First-principles data

r2SCAN gives K$_{2}$ZrTiO$_{6}$ (Cm) (-0.8% [100] uniaxial strain) a volume per atom of 13.3 Å^3/atom.

MACE-MPA-0 (machine-learned potential) predicts that V3N (P6322) has a volume per atom of 11.7 Å^3/atom.

PBEsol predicts that Sr$_{2}$Mg$_{2}$AgAu$_{3}$Zn$_{2}$ (C2) has a volume per atom of 21.8 Å^3/atom.

PBEsol gives FrCs$_{2}$Ag$_{3}$Sb$_{2}$ (R$\bar{3}$m) a volume per atom of 35.9 Å^3/atom.

r2SCAN+rVV10 predicts that Pb$_{3}$Be$_{2}$S$_{5}$ (R3m) has a volume per atom of 22.0 Å^3/atom.

PBEsol gives Ti$_{5}$Ni$_{4}$Al (P4/mmm) a volume per atom of 13.7 Å^3/atom.

PBEsol+D3(BJ) predicts that LaH2Br (R-3m) has a volume per atom of 17.2 Å^3/atom.

r2SCAN predicts that In$_{4}$Al$_{2}$P$_{5}$As (P3m1) has a volume per atom of 24.3 Å^3/atom.

PET-OMat-S (machine-learned potential) gives Cs2InBiBr6 (Fm-3m) (+2% biaxial strain in the (001) plane) a volume per atom of 44.7 Å^3/atom.

r2SCAN predicts that MgSn$_{2}$CdTe$_{4}$ (P2/m) has a volume per atom of 29.8 Å^3/atom.

MACE-MPA-0 (machine-learned potential) predicts that SrHgF$_{4}$ (Cmcm) has a volume per atom of 19.5 Å^3/atom.

PBEsol predicts that Ta$_{2}$Ti$_{2}$BiSb (I4mm) has a volume per atom of 20.1 Å^3/atom.

PBEsol predicts that YAg3Al2 (Cmmm) has a volume per atom of 18.5 Å^3/atom.

r2SCAN predicts that LiBi$_{3}$O$_{8}$ (C2/m) has a volume per atom of 13.9 Å^3/atom.

PET-OMat-S (machine-learned potential) predicts that MnPt7Si2 (I4/mmm) (-2% uniaxial strain along [001]) has a volume per atom of 15.5 Å^3/atom.

PET-OMat-S (machine-learned potential) predicts that TiFeNiGa (F$\bar{4}$3m) (remark: not the ground state) has a volume per atom of 12.6 Å^3/atom.

PBEsol gives WPd$_{7}$ (I4/mmm) (4.5 GPa) a volume per atom of 14.3 Å^3/atom.

PBEsol gives Ti$_{4}$CN$_{3}$ (Cmmm) (-0.8% [010] uniaxial strain) a volume per atom of 9.4 Å^3/atom.

r2SCAN gives Mg$_{2}$ZnO$_{3}$ (P$\bar{3}$m1) a volume per atom of 9.4 Å^3/atom.

PBEsol predicts that KLaZrSnO$_{6}$ (I$\bar{4}$) (-2% (110) biaxial strain) has a volume per atom of 13.1 Å^3/atom.

As measured, Cs2PdF6 (Fm-3m) has a volume of 20.25 Å³/atom (diffraction). SCAN+rVV10 predicts that Cs$_{2}$PdF$_{6}$ (Fm$\bar{3}$m) has a volume per atom of 19.2 Å^3/atom.

PBEsol gives FeGa$_{2}$Al$_{6}$ (P$\bar{6}$2m) (magnetic ordering: UUD) a volume per atom of 15.4 Å^3/atom.

r2SCAN gives ZrCo$_{5}$NiGe$_{6}$ (Cmm2) (-2% (010) biaxial strain) a volume per atom of 12.8 Å^3/atom.

PBEsol gives BeCP$_{2}$ (I$\bar{4}$2d) a volume per atom of 18.8 Å^3/atom.